La2Ag2Al (space group Immm) by PBEsol => bulk modulus K 67 GPa
HfNb<sub>2</sub>Te<sub>6</sub> (space group P-31m) by SCAN (remark: doubtful: it includes the strain energy of another functional's geometry) => enthalpy of formation -0.55 eV atom⁻¹
calcium trisulfide (space group Aea2), -0.75% biaxial strain in the (001) plane by GAM => mean electronic dielectric constant ε<sub>∞</sub> 5.004, direction-averaged n(0) 2.237
BaCa<sub>2</sub>MgO (space group P4/mmm), on the lattice of BaSr2MgO by r2SCAN (remark: without LO-TO splitting) => highest optical phonon frequency at Γ 222 cm-1
V<sub>2</sub>CSn MAX phase by PET-OMat-S (machine-learned potential) => bulk modulus K 137 GPa
LiAg<sub>3</sub>TiS<sub>4</sub> (space group P-43m) by r2SCAN => theoretical density 4.032 g cm⁻³, average nearest-neighbor distance ⟨d<sub>NN</sub>⟩ 2.445 Å, lattice constant a 5.931 Å, mean bond length at the S site for 5-fold coordination 2.528 Å
Cu2MoBr6 (space group R-3), +2.4% biaxial strain in the (0001) plane by rVV10 => magnetization M 0.22 μ_B/atom
Ni<sub>4</sub>AgSb (space group C2/m) by r2SCAN => D(E) averaged from about 0.2 eV below to about 0.2 eV above E<sub>F</sub> 0.811 states/eV per atom
LiAg<sub>3</sub> (space group Pm-3m), on the lattice of PtAg3 by rVV10 (remark: without LO-TO splitting) => highest optical phonon frequency at Γ 270 cm-1
FeGa2Si (space group P63/mmc), -2.4% biaxial strain in the (0001) plane by HSE06 (remark: without LO-TO splitting) => highest optical phonon frequency at Γ 434 cm-1
RuNi2Ge4 (space group R-3m) by r²SCAN+rVV10 => volume 14.8 Å3/atom
BaTiP<sub>2</sub>O<sub>8</sub> (space group P-3m1) by HISS => calculated smallest direct gap 4.994 eV
Nb2Co (space group I4/mcm) by r2SCAN => D(E) averaged from about 0.2 eV below to about 0.2 eV above E<sub>F</sub> 0.862 states/eV per atom
Re<sub>9</sub>C<sub>2</sub>N (space group P-62m) by rVV10 (remark: doubtful: it includes the strain energy of another functional's geometry) => enthalpy of formation -0.02 eV atom⁻¹
LiIn3 (space group I4/mmm) by AM05 => enthalpy of formation -0.16 eV atom⁻¹
Lu<sub>2</sub>HfIr<sub>3</sub>Co<sub>3</sub>In<sub>3</sub> (space group Imm2) by r2SCAN (remark: not the ground state) => theoretical density 13.36 g cm⁻³, average nearest-neighbor distance ⟨d<sub>NN</sub>⟩ 2.753 Å, lattice constant a 4.563 Å, lattice constant b 13.70 Å, unit cell dimension c 6.467 Å, mean bond length at the Lu site for 8-fold coordination 2.831 Å
Ga<sub>2</sub>NAs (space group R3m), at 3 GPa by r2SCAN => calculated band gap 0.00 eV
Hg2Zn3S3Te2 (space group R3m) by r2SCAN => lowest optical-branch frequency at the BZ center (negative for an imaginary mode) 16.89 cm-1
BaAg<sub>2</sub>S<sub>2</sub> (space group I4<sub>1</sub>/amd) by PBEsol => volume 25.6 Å3/atom; vs lab value: BaAg2S2 (P-3m1): volume = 23.97 Å³/atom (diffraction)
TiGaSi (space group Cmcm), +1.6% uniaxial strain along [010] by r²SCAN+SOC => volume 15.1 Å3/atom
CaPbSeO<sub>6</sub> (space group P312) by SevenNet-0 (machine-learned potential) (remark: without LO-TO splitting) => highest optical phonon frequency at Γ 599 cm-1
TaV<sub>3</sub>Ge<sub>2</sub>C<sub>2</sub> (space group P3m1) by LDA => enthalpy of formation -0.57 eV atom⁻¹
Ga<sub>3</sub>B<sub>4</sub>Sb<sub>7</sub> (space group R3m) by PBEsol => bulk modulus K 72 GPa
Cs<sub>2</sub>TeN<sub>2</sub> (space group R-3m) by PBEsol => bulk modulus K 12 GPa